| compound | symmetry | theory | remark | result | experiment |
|---|---|---|---|---|---|
| lutetium nickel antimonide (LuNi4Sb) | F-43m | r2SCAN | - | largest atomic magnetic moment 0.49 μ_B; saturation magnetic polarisation Js 0.25 T; absolute value of the spin polarization at EF 36 %; energy gain of the FM state over the most stable alternative spin configuration 3 meV per magnetic atom | - |
| niobium vanadium sulfide (NbVS4) | Pm | r²SCAN+rVV10 | - | largest atomic magnetic moment 1.13 μ_B; saturation magnetic polarisation Js 0.00 T; energy gain of the FM state over the most stable alternative spin configuration -12 meV per magnetic atom | - |
| barium titanium rhenium oxide (Ba2TiReO6) | Fm-3m | r2SCAN | - | largest atomic magnetic moment 1.18 μ_B; saturation magnetic polarisation Js 0.00 T; energy gain of the FM state over the most stable alternative spin configuration -182.7 meV per magnetic atom | - |
| CaF2-type FeSi2 | - | PBE | - | largest atomic magnetic moment 0.18 μ_B; saturation magnetic polarisation Js 0.06 T; absolute value of the spin polarization at EF 0.0 %; energy gain of the FM state over the most stable alternative spin configuration 2 meV per magnetic atom | - |
| PdSiBr7 | P-1 | r2SCAN | the magnetic order is undecided | largest atomic magnetic moment 0.48 μ_B; saturation magnetic polarisation Js 0.04 T; energy gain of the FM state over the most stable alternative spin configuration 0.0 meV per magnetic atom | - |
| Pd3O4 | Pm-3n | PBE | - | largest atomic magnetic moment 0.08 μ_B; saturation magnetic polarisation Js 0.07 T; absolute value of the spin polarization at EF 22 %; energy gain of the FM state over the most stable alternative spin configuration 1 meV per magnetic atom | - |
| potassium copper molybdenum fluoride (K2CuMoF6) | Fm-3m | r2SCAN | - | largest atomic magnetic moment 1.70 μ_B; saturation magnetic polarisation Js 0.00 T; energy gain of the FM state over the most stable alternative spin configuration -1 meV per magnetic atom | - |
| manganese nickel antimonide (MnNi3Sb2) | R-3m | r²SCAN+rVV10 | - | largest atomic magnetic moment 3.93 μ_B; saturation magnetic polarisation Js 0.49 T; absolute value of the spin polarization at EF 19 %; energy gain of the FM state over the most stable alternative spin configuration 7 meV per magnetic atom | - |
| zinc nickel sulfide (ZnNiS2) | Pc | r2SCAN | - | largest atomic magnetic moment 1.37 μ_B; saturation magnetic polarisation Js 0.00 T; absolute value of the spin polarization at EF 0.0 %; energy gain of the FM state over the most stable alternative spin configuration -86 meV per magnetic atom | - |
| MnMo(BO3)2 | R-3 | r²SCAN+U | - | largest atomic magnetic moment 4.30 μ_B; saturation magnetic polarisation Js 0.35 T | - |
| rubidium strontium osmium oxide (RbSrOsO4) | P4/nmm | r2SCAN | - | largest atomic magnetic moment 1.05 μ_B; saturation magnetic polarisation Js 0.00 T; energy gain of the FM state over the most stable alternative spin configuration -159.9 meV per magnetic atom | - |
| GdPd2Au | P4/mmm | r2SCAN | - | largest atomic magnetic moment 7.02 μ_B; saturation magnetic polarisation Js 0.00 T; absolute value of the spin polarization at EF 0.0 %; energy gain of the FM state over the most stable alternative spin configuration -7 meV per magnetic atom | - |
| rubidium sodium molybdenum fluoride (Rb2NaMoF6) | Fm-3m | r²SCAN+U | the magnetic order is undecided | largest atomic magnetic moment 1.74 μ_B; saturation magnetic polarisation Js 0.22 T; energy gain of the FM state over the most stable alternative spin configuration 0.0 meV per magnetic atom | - |
| FeOCl2 | P1 | r²SCAN+U | - | largest atomic magnetic moment 3.90 μ_B; saturation magnetic polarisation Js 0.00 T; energy gain of the FM state over the most stable alternative spin configuration -103 meV per magnetic atom | - |
| Pd-Pt-Au compound Pd2PtAu | R-3m | r2SCAN | - | largest atomic magnetic moment 0.40 μ_B; saturation magnetic polarisation Js 0.18 T; absolute value of the spin polarization at EF 43 %; energy gain of the FM state over the most stable alternative spin configuration 1 meV per magnetic atom | - |
| strontium manganese zirconium oxide (Sr2MnZrO6) | R-3 | r2SCAN | - | largest atomic magnetic moment 2.47 μ_B; saturation magnetic polarisation Js 0.00 T; energy gain of the FM state over the most stable alternative spin configuration -18 meV per magnetic atom | - |
| Mn2CrSbO6 | R3 | r2SCAN | - | largest atomic magnetic moment 4.10 μ_B; saturation magnetic polarisation Js 0.00 T; energy gain of the FM state over the most stable alternative spin configuration -48 meV per magnetic atom | Mn2CrSbO6 (P21/c): ordered moment = 4.8 μB (for Mn, 2 K, neutron powder diffraction) |
| V2O3F | Imma | r²SCAN+U+rVV10 | - | largest atomic magnetic moment 1.46 μ_B; saturation magnetic polarisation Js 0.56 T; energy gain of the FM state over the most stable alternative spin configuration 20.4 meV per magnetic atom | - |
| KNiO2 | Cmcm | r2SCAN | the magnetic order is undecided | largest atomic magnetic moment 0.64 μ_B; saturation magnetic polarisation Js 0.17 T | - |
| sodium lithium iron fluoride (Na4LiFeF8) | Cmmm | r²SCAN+U | the magnetic order is undecided | largest atomic magnetic moment 4.08 μ_B; saturation magnetic polarisation Js 0.31 T; energy gain of the FM state over the most stable alternative spin configuration 0.0 meV per magnetic atom | - |
| K2VO(P2O7) | P4bm | r²SCAN+U | - | largest atomic magnetic moment 0.71 μ_B; saturation magnetic polarisation Js 0.00 T; energy gain of the FM state over the most stable alternative spin configuration -1 meV per magnetic atom | - |
| protactinium zirconium sulfide (Pa3ZrS4) | R-3m | r2SCAN | the magnetic order is undecided | largest atomic magnetic moment 0.21 μ_B; saturation magnetic polarisation Js 0.03 T; absolute value of the spin polarization at EF 5 %; energy gain of the FM state over the most stable alternative spin configuration 0.1 meV per magnetic atom | - |
| potassium manganese bromide (KMnBr3) | Pnma | r2SCAN | - | largest atomic magnetic moment 4.48 μ_B; saturation magnetic polarisation Js 0.00 T; energy gain of the FM state over the most stable alternative spin configuration -46 meV per magnetic atom | - |
| PbFeO(BO3) | Pnma | r²SCAN+U | - | largest atomic magnetic moment 3.95 μ_B; saturation magnetic polarisation Js 0.00 T; energy gain of the FM state over the most stable alternative spin configuration -39 meV per magnetic atom | - |
| K2BN2 | I4/mmm | r2SCAN | - | largest atomic magnetic moment 0.24 μ_B; saturation magnetic polarisation Js 0.00 T; energy gain of the FM state over the most stable alternative spin configuration -19 meV per magnetic atom | - |
| manganese aluminum silicide (Mn3Al4Si2) | I4/mmm | r2SCAN | the magnetic order is undecided | largest atomic magnetic moment 2.84 μ_B; saturation magnetic polarisation Js 0.24 T; absolute value of the spin polarization at EF 44 %; energy gain of the FM state over the most stable alternative spin configuration 0.0 meV per magnetic atom | - |
| potassium nickel arsenide (K2NiAs2) | Immm | PBE | - | largest atomic magnetic moment 0.40 μ_B; saturation magnetic polarisation Js 0.00 T; absolute value of the spin polarization at EF 0.0 %; energy gain of the FM state over the most stable alternative spin configuration -12 meV per magnetic atom | - |
| Fe-Pd compound FePd3 | I4/mmm | r2SCAN | - | largest atomic magnetic moment 3.52 μ_B; saturation magnetic polarisation Js 0.85 T; absolute value of the spin polarization at EF 33 %; energy gain of the FM state over the most stable alternative spin configuration 124 meV per magnetic atom | FePd3 (Cu3Au type, Pm-3m): ordered moment = 3.1 μB (for Fe, atomically ordered, neutron diffraction), saturation moment per atom = 1.1 μB (atomically ordered, low temperature) |
| thallium iron vanadium fluoride (Tl2FeVF6) | Immm | r²SCAN+U | - | largest atomic magnetic moment 3.50 μ_B; saturation magnetic polarisation Js 0.00 T; energy gain of the FM state over the most stable alternative spin configuration -1 meV per magnetic atom | - |
| Ca(O2)2 | P42/mnm | r2SCAN | - | largest atomic magnetic moment 0.32 μ_B; saturation magnetic polarisation Js 0.00 T; energy gain of the FM state over the most stable alternative spin configuration -1 meV per magnetic atom | - |
| lithium ruthenium tungsten oxide (LiRuWO6) | Pbcn | HSE06+D3 | - | largest atomic magnetic moment 1.47 μ_B; saturation magnetic polarisation Js 0.00 T; energy gain of the FM state over the most stable alternative spin configuration -88 meV per magnetic atom | - |
| NaMnAsO4 | Imma | r²SCAN+U | - | largest atomic magnetic moment 4.27 μ_B; saturation magnetic polarisation Js 0.00 T; energy gain of the FM state over the most stable alternative spin configuration -20 meV per magnetic atom | - |